Computed values

SevenNet-l3i5 (machine-learned potential) predicts that La2O2Te [I4/mmm] has an atomic volume of 22.6 A^3/atom. Measurements on it find a volume of 22.26 Å³/atom (diffraction). r2SCAN+rVV10 predicts that the (0 0 1) surface plane of NiCu [C2/m] (4.2 Å thin film) (remark: doubtful: it includes the strain energy of another functional's geometry) has a specific surface energy of 2.35 J/m^2. DFT-LDA predicts that As substituting for O (1-fold site) in CSiO4 [I41md] (1 in 16) (remark: doubtful: it includes the strain energy of another functional's geometry) has a substitution energy of 7.33 eV. rev-vdW-DF2 predicts that NbWMo<sub>2</sub>S<sub>8</sub> [Pmm2] has a unit-cell parameter a of 3.212 angstrom, a lattice parameter b of 12.18 angstrom and a unit-cell edge length c of 5.565 angstrom. optB88-vdW predicts that a nanosheet of W<sub>2</sub>S<sub>3</sub>Se [Cm] (2 monolayers) has a calculated smallest valence-to-conduction band gap at the same k-point of 1.390 eV. DFT (PBE) gives Mg<sub>3</sub>CdHg<sub>2</sub>Zn<sub>2</sub>Te<sub>8</sub> [C2] an electron band mass of 0.09 m₀. DFT (PBEsol) predicts that a neutral Si vacancy (site 4 of 8) in GeSi15 [Amm2] (32-atom cell) has a calculated ε(lowest unoccupied) − ε(highest occupied) of 0.000 eV. MACE-MPA-0 (machine-learned potential) predicts that the Ti<sub>Al</sub> defect (next to 1 Ag and 11 Al) in AgAl<sub>5</sub> [P2/m] (1 out of 30) has a substitution energy of -1.11 eV. r2SCAN meta-GGA gives the Hg<sub>Mg</sub> defect (site 4 of 4) in magnesium monosulfide [P6<sub>3</sub>mc] (1 out of 24) a unit-cell parameter a of 4.014 angstrom, a unit-cell edge length c of 26.16 angstrom, an average distance from the dopant site to its 4 nearest neighbors of 2.561 angstrom and a relative change in volume per atom of 0.559 %. PBEsol0 predicts that the (1 0 0) surface plane of PbFCl-type zirconium oxide sulfide (19.9 Å thin film) has an ionization energy of 6.91 eV. r2SCAN meta-GGA gives the (10-10) surface of NaHg2 [P6/mmm] (9.0 Å film) a vacuum work function of 3.71 eV. vdW-DF-cx predicts that the As<sub>S</sub> defect (site 3 of 3) in TaMoS<sub>3</sub>Se [P3m1] (x_As = 16.7%) (remark: doubtful: the average over energy may be far from the value at the Fermi level itself, and can even change the other way) has a mean density of states in a window of roughly ±0.4 eV centred on E<sub>F</sub> of 0.390 states/eV per atom. optB88-vdW predicts that Cd<sub>2</sub>SO [P-4m2] (remark: doubtful: it includes the strain energy of another functional's geometry) has an excess enthalpy over a mechanical mixture of F-43m CdO and F-43m CdS of 53.42 meV/atom. DFT (PBEsol) predicts that the P<sub>Se</sub> defect in alpha-cadmium indium selenide (1 out of 16) has a substitution energy of 1.95 eV. r2SCAN meta-GGA gives Na substituting for Pb in Sn3PbSe4 [Pm-3m] (1 in 4) (remark: doubtful: the cell's symmetry or starting geometry may have kept it from a lower structure) an average distance from the dopant site to its 6 nearest neighbors of 2.980 angstrom. MACE-MPA-0 (machine-learned potential) gives ZrAlC<sub>2</sub> [P4/mmm] an atomic volume of 11.9 A^3/atom. DFT (PBE) predicts that Mg<sub>2</sub>SnSiN<sub>4</sub> [I-4] has a c<sub>13</sub> of 122.1 GPa, a c<sub>33</sub> of 182.9 GPa and a c<sub>44</sub> of 122.3 GPa. DFT (PBE) predicts that a neutral Mg vacancy in YbMg2Bi2 [P-3m1] (under -1.2% of biaxial strain in the (0001) plane, 30-atom cell) has an average outward displacement of the defect's nearest neighbors of -0.106 angstrom and a maximum atomic displacement in the host lattice of 0.179 angstrom. DFT (PBE) predicts that a neutral Ga vacancy (site 1 of 2) in GaAlN2 [P3m1] (32-atom cell) (remark: doubtful: the moment doesn't fit the electron count, so bands are partly filled on this k-mesh) has a total magnetic moment per cell of 1.906 μ_B and a maximum spin magnetic moment on a single atom of 0.422 μ_B. r2SCAN meta-GGA predicts that Ag substituting for Cd (site 2 of 6) in Cd2SSe [P3m1] (5.56% Ag) (remark: doubtful: the moment doesn't fit the electron count, so bands are partly filled on this k-mesh) has a calculated width of the largest electronic gap close to E<sub>F</sub> of 0.848 eV and a calculated ε(lowest unoccupied) − ε(highest occupied) of 0.000 eV. DFT (PBEsol) predicts that a neutral Ni-on-Co antisite in CoNiSi2 [Pmm2] (32-atom cell) has a mean density of states in a window of roughly ±0.4 eV centred on E<sub>F</sub> of 0.358 states/eV per atom, a spin polarisation near the Fermi level of -6.95 %, a total magnetic moment per cell of 0.826 μ_B and a maximum spin magnetic moment on a single atom of 0.292 μ_B. PBE+D3(BJ) gives the Te<sub>P</sub> defect (site 2 of 3) in In<sub>5</sub>AlP<sub>6</sub> [P-4m2] (1 out of 12) (remark: doubtful: it includes the strain energy of another functional's geometry) a substitution energy of 1.01 eV. HSE06 hybrid DFT predicts that the Ag<sub>Ca</sub> defect (site 1 of 3) in CaZnO<sub>2</sub> [P3m1] (1 out of 12) has a calculated width of the largest electronic gap close to E<sub>F</sub> of 2.013 eV, a calculated ε(lowest unoccupied) − ε(highest occupied) of 0.000 eV, a total magnetic moment per cell of 1 μ_B and a maximum spin magnetic moment on a single atom of 0.303 μ_B. PBE+D3(BJ) predicts that a nanosheet of epsilon-indium(II) selenide (1-layer-thick film) has an ionization energy of 5.99 eV.